lithium vanadium oxide LiV₂O₄ (Fd-3m), Fd-3m symmetry before optimization / DFT (PBEsol) (remark: doubtful: it includes the strain energy of another functional's geometry) / energy per atom referenced to the P21/m structure: -47.21 meV/atom
dysprosium oxytelluride (I4/mmm), ε_biax = -0.75% in the (001) plane / CHGNet 0.3.0 (machine-learned potential) / total energy per atom referenced to zero strain: 1.017 meV/atom / mean in-plane stress σ∥ (positive = tensile): -1.197 GPa
antifluorite diiridium phosphide / DFT (PBEsol) / near-Fermi-level density of states (DOS, window half-width ≈ 0.2 eV): 0.305 states/eV per atom / mean carrier speed at the Fermi energy: 9.780 10⁵ m/s / free-carrier plasma energy averaged over all directions: 7.791 eV / bulk resistivity × MFP, directional mean: 9.157 10⁻¹⁶ Ω m²
bulk Janus 3R-MoSSe, uniaxial strain ε = +1% along [11-20] / PBE+D3(BJ) (remark: without LO-TO splitting) / highest phonon wavenumber at q = 0 (without LO–TO splitting): 435 cm-1; vs expt.: MoSSe (Janus 2H-type monolayer, P3m1): highest zone-centre phonon = 441 cm⁻¹ (monolayer, 298 K, Raman)